DFT results

According to GGA-PBE, Zn2GaAl3O8 (Cm) (remark: doubtful) has an orientationally averaged effective hole mass (harmonic average) of 1.769 m_0.
According to GGA-PBE, trigonal Al2GaIn3N6 (P3m1) (+0.8% uniaxial strain along [11-20]) has an a-axis lattice constant of 3.363 Å, a length of lattice vector c of 16.49 Å, a density of 5.648 g/cc, a mean nearest-neighbour (NN) spacing of 1.997 Å, a shortest Ga nearest-neighbour distance of 1.951 Å and a distance from gallium to the furthest atom in its first coordination sphere of 2.039 Å.
At the LDA level, rhombohedral ZnScInO4 (R3m) (-1% uniaxial strain along [11-20]) shows a volume per atom of 12.2 Å³/atom.
According to GW (G0W0@PBE), antifluorite dimagnesium plumbide (at 2 GPa) has a calculated energy gap of 0.20 eV.
According to SevenNet-0 (machine-learned potential), NaKO (F-43m) has a volume per atom of 18.8 Å³/atom.
According to HSE06@PBE, In2GaAlN4 (Pc) (-1.6% biaxial strain in the (001) plane) has a calculated energy gap of 2.09 eV.
At the LAK level, rutile germanium(IV) oxide (P4_2/mnm) (-2% biaxial strain in the (001) plane) shows a volume per atom of 9.3 Å³/atom. In experiments on unstrained GeO2 (P42/mnm), the volume is 9.21 Å³/atom (diffraction).
At the RPBE level, trigonal AlGa2As3 (P3m1) shows a B0 of 59 GPa.
At the GGA-PBE level, monoclinic Sn2GeSiO8 (C2/m) shows an a-axis lattice constant of 9.169 Å, a cell length b of 6.068 Å, a length of lattice vector c of 4.605 Å, a density of 6.043 g/cc, a mean nearest-neighbour (NN) spacing of 1.879 Å and an angle between the a and c axes of the conventional cell of 91.19 deg.
According to AM05, tetragonal SnHfSr2O6 (I4/m) has a volume per atom of 13.5 Å³/atom.
According to r²SCAN, triclinic Cr3Cd2O8 (P-1) has a total magnetic moment per atom of 0.00 μ_B/atom.
According to PBE+D3(BJ), 4H-SnS2 (P63mc) (+0.8% biaxial strain in the (0001) plane) has an elastic strain energy of 1.308 meV per atom and an average of the two in-plane principal stresses (tension taken as positive) of 1.141 GPa.
According to GGA-PBEsol, cubic CoNaCs2F6 (Fm-3m) (-1.5% uniaxial strain along [111]) has a total magnetic moment per atom of 0.40 μ_B/atom.
At the GGA-PBE level, tetragonal AlGaTi2 (P4/mmm) (+1.5% uniaxial strain along [110]) shows an a-axis lattice constant of 2.837 Å, a length of lattice vector c of 7.984 Å, a density of 4.973 g/cc, a mean nearest-neighbour (NN) spacing of 2.804 Å, a shortest Ti nearest-neighbour distance of 2.793 Å and a distance from titanium to the furthest atom in its first coordination sphere of 2.867 Å.
At the GLLB-SC level, trigonal ZnCdSSe (P3m1) shows a calculated energy gap of 1.79 eV. Experimentally, Cd0.5Zn0.5S0.5Se0.5 (wurtzite, P63mc) has a band gap of 2.43 eV (film, 300 K, optical transmission).
At the PET-MAD-S 1.6 (machine-learned potential) level, altaite (lead monotelluride) shows a B0 of 39 GPa. Experiment gives it a bulk modulus of 45.6 GPa (rock salt, 0 K, ultrasonic wave velocity in single crystal).